{"formula": "tetragonal Hf5Si4", "sg": "P41212", "case": "Zr_Hf defect (6-fold site), sublattice concentration 1/20", "xc": "DFT-r2SCAN", "a [Å]": 7.044, "lattice parameter c [Å]": 12.85, "average of the 6 shortest interatomic distances from the doping site [Å]": 2.680, "volume change per atom [%]": 0.260}
{"formula": "tetragonal BaIn4Ga3", "sg": "P4/mmm", "case": "Rb_Ba defect, sublattice concentration 1/4", "xc": "DFT-r2SCAN", "a [Å]": 4.955, "lattice parameter c [Å]": 8.370, "average of the 18 shortest interatomic distances from the doping site [Å]": 3.736, "volume change per atom [%]": 0.071}
{"formula": "tetragonal La2Rh4ZnGa3", "sg": "P-4m2", "xc": "DFT-r2SCAN", "a [Å]": 4.321, "lattice parameter c [Å]": 10.04}
{"formula": "MgScPt4Si2", "sg": "Amm2", "xc": "DFT-r2SCAN", "a [Å]": 7.010, "unit-cell parameter b [Å]": 3.543, "lattice parameter c [Å]": 10.11}
{"formula": "monoclinic Mg2Zn4S5Se", "sg": "Cm", "xc": "DFT-r2SCAN", "a [Å]": 14.47, "unit-cell parameter b [Å]": 3.905, "lattice parameter c [Å]": 9.310}
{"formula": "tetragonal BaMgO2", "sg": "P4/nmm", "xc": "DFT-r2SCAN", "a [Å]": 3.936, "lattice parameter c [Å]": 7.797}
{"formula": "tetragonal manganese mononitride", "sg": "I4/mmm", "case": "Au_Mn defect, sublattice concentration 1/16", "xc": "DFT-PBEsol", "a [Å]": 2.938, "lattice parameter c [Å]": 4.078, "average of the 6 shortest interatomic distances from the doping site [Å]": 2.208, "volume change per atom [%]": 3.403}
{"formula": "Sc6FeZn5", "sg": "Immm", "xc": "DFT-r2SCAN", "a [Å]": 4.635, "unit-cell parameter b [Å]": 6.657, "lattice parameter c [Å]": 13.86, "density [g/cm3]": 5.067, "mean NN distance [Å]": 2.794, "shortest interatomic distance d_min [Å]": 2.740}
{"formula": "rhombohedral Po2Bi2Se", "sg": "R-3m", "xc": "r²SCAN+D3(BJ)", "a [Å]": 4.370, "lattice parameter c [Å]": 31.11}
{"formula": "tetragonal Ta2MoGa", "sg": "P4/mmm", "xc": "DFT-r2SCAN", "a [Å]": 3.340, "lattice parameter c [Å]": 5.924, "density [g/cm3]": 13.26, "mean NN distance [Å]": 2.786, "shortest interatomic distance d_min [Å]": 2.784}
{"formula": "Sc3Rh2PdGa3", "sg": "P31m", "xc": "DFT-r2SCAN", "a [Å]": 7.189, "lattice parameter c [Å]": 3.382}
{"formula": "hexagonal Ba4CaAl5Sn", "sg": "P-6m2", "xc": "DFT-r2SCAN", "a [Å]": 5.956, "lattice parameter c [Å]": 11.02}
{"formula": "cubic Ti7Al", "sg": "Fm-3m", "case": "Si_Al defect, sublattice concentration 1/4", "xc": "DFT-r2SCAN", "a [Å]": 8.140, "average of the 12 shortest interatomic distances from the doping site [Å]": 2.821, "volume change per atom [%]": -0.947}
{"formula": "tetragonal TiNb4Mo5", "sg": "P4/mmm", "xc": "DFT-r2SCAN", "a [Å]": 3.210, "lattice parameter c [Å]": 16.01, "density [g/cm3]": 9.056, "mean NN distance [Å]": 2.775, "shortest interatomic distance d_min [Å]": 2.766}
{"formula": "trigonal W3Mo3Cr2N8", "sg": "P3m1", "case": "Sb_Mo defect (site 3 of 3), 16.7% Sb substitution", "xc": "DFT-PBEsol", "a [Å]": 2.818, "lattice parameter c [Å]": 22.75, "volume change per atom [%]": 3.673}
{"formula": "monoclinic Nb4W3", "sg": "C2/m", "xc": "DFT-PBEsol", "a [Å]": 7.857, "unit-cell parameter b [Å]": 4.542, "lattice parameter c [Å]": 7.009, "density [g/cm3]": 13.21, "mean NN distance [Å]": 2.748, "avg. distance from Nb to its 8 NNs [Å]": 2.791}
{"formula": "beta1-Cu3Al", "sg": "Fm-3m", "case": "Ru substituting for Cu (next to 4 Al and 4 Cu), 1 in 24", "xc": "DFT-r2SCAN", "a [Å]": 5.794, "average of the 8 shortest interatomic distances from the doping site [Å]": 2.547, "volume change per atom [%]": 0.601}
{"formula": "orthorhombic ZrPdGe", "sg": "Pnma", "experimental value": "a = 6.677, b = 3.954, c = 7.702 Å (quoted from experiment, on the paper's own axes)", "xc": "DFT-r2SCAN", "a [Å]": 6.705, "unit-cell parameter b [Å]": 3.965, "lattice parameter c [Å]": 7.734, "density [g/cm3]": 8.731, "mean NN distance [Å]": 2.623, "shortest interatomic distance d_min [Å]": 2.544}
{"formula": "tetragonal PtNi5Sn2", "sg": "I4/mmm", "xc": "DFT-r2SCAN", "a [Å]": 5.365, "lattice parameter c [Å]": 7.385}
{"formula": "Cd3HgS2Te2", "sg": "R3m", "case": "P substituting for Te (next to 1 Cd and 3 Hg), 1 in 8", "xc": "DFT-r2SCAN", "a [Å]": 4.353, "lattice parameter c [Å]": 43.06, "average of the 4 shortest interatomic distances from the doping site [Å]": 2.476, "volume change per atom [%]": -2.447}
{"formula": "FeNb2S6", "case": "sheet", "xc": "DFT-PBEsol", "a [Å]": 3.224, "unit-cell parameter b [Å]": 17.46, "z_max − z_min of the atomic positions [Å]": 3.587}
{"formula": "ScIr3B2", "sg": "P6/mmm", "case": "Mg substituting for Sc, 11.1% Mg", "xc": "DFT-r2SCAN", "remark": "doubtful: the cells may differ in a second way, such as a distortion that only some of them made, so their differences needn't come from the stated change", "a [Å]": 5.519, "lattice parameter c [Å]": 2.911, "average of the 20 shortest interatomic distances from the doping site [Å]": 3.117, "volume change per atom [%]": -0.571}
{"formula": "monoclinic platinum(IV) selenide", "sg": "C2/m", "experimental value": "PtSe2 (P-3m1): density 9.53 g/cm³", "xc": "HSE06+D3", "a [Å]": 6.402, "unit-cell parameter b [Å]": 3.697, "lattice parameter c [Å]": 11.20, "density [g/cm3]": 9.012, "mean NN distance [Å]": 2.494, "avg. distance from Se to its 3 NNs [Å]": 2.495}
{"formula": "tetragonal Zr2Ni2GeSb", "sg": "I-42d", "xc": "DFT-r2SCAN", "a [Å]": 5.997, "lattice parameter c [Å]": 11.95, "density [g/cm3]": 7.640, "mean NN distance [Å]": 2.557, "shortest interatomic distance d_min [Å]": 2.538}